First-principles data

[HISS] Ti2Nb2Ru in R-3m: volume = 16.3 Å3/atom
[SCAN+rVV10] SnTiZr₂ in P4/mmm, #123: volume = 20.5 Å3/atom
[PBEsol+SOC] rock-salt hafnium nitride in Fm3̄m, #225, +2.4% uniaxial strain along [111]: volume = 11.5 Å3/atom [lab value: unstrained HfN (Fm-3m): volume = 11.53 Å³/atom (diffraction)]
[HSE06+D3] In2TeSe in Cm, +2% uniaxial strain along [010]: volume = 31.3 Å3/atom
[HSE12s] MoAsP in Pmn2₁, #31: volume = 17.1 Å3/atom
[MACE-MPA-0 (machine-learned potential)] ordered CuScS₀.₅Te₁.₅ in C2, #5: volume = 23.7 Å3/atom
[WC] AuAgO₂ in Pmmm, #47: volume = 14.8 Å3/atom
[r²SCAN+SOC] ordered Sc₄ZrZn₀.₅Hg₀.₅ in I4/mmm, #139: volume = 23.0 Å3/atom